Computed values

Q: What does hybrid DFT (HSE06) give for ZrTiO4 in Cmmm (+1.5% uniaxial strain along [001], other dimensions held)?
A: The calculated E$_{gap}$ is 3.54 eV.
As measured, unstrained ZrTiO4 (alloy, Pbcn) has a band gap of 3.65 eV (diffuse reflectance at room temperature).

Task: estimate the DFT (LDA) result for Ge$_8$Si$_7$C in Cm, no. 8 (ε_[001] = -0.8%, uniaxial).
Answer: maximum first-shell Ge–neighbour separation r$_{max}$ 2.448 Å and mean transverse normal strain 0.206 %

Q: What does PET-OMAD-S (machine-learned potential) give for ordered Si$_{0.5}$Ge$_{0.5}$ in P3m1, no. 156 (ε_[0001] = -1%, uniaxial)?
A: The strain energy E$_s$ is 0.865 meV/atom and the uniaxial tensile stress (negative in compression) is -1.336 GPa.

Task: estimate the HSE06@PBE result for Li8HfO6 in R-3 (+3.6% biaxial strain in the (0001) plane, other dimensions held).
Answer: calculated E$_{gap}$ 6.75 eV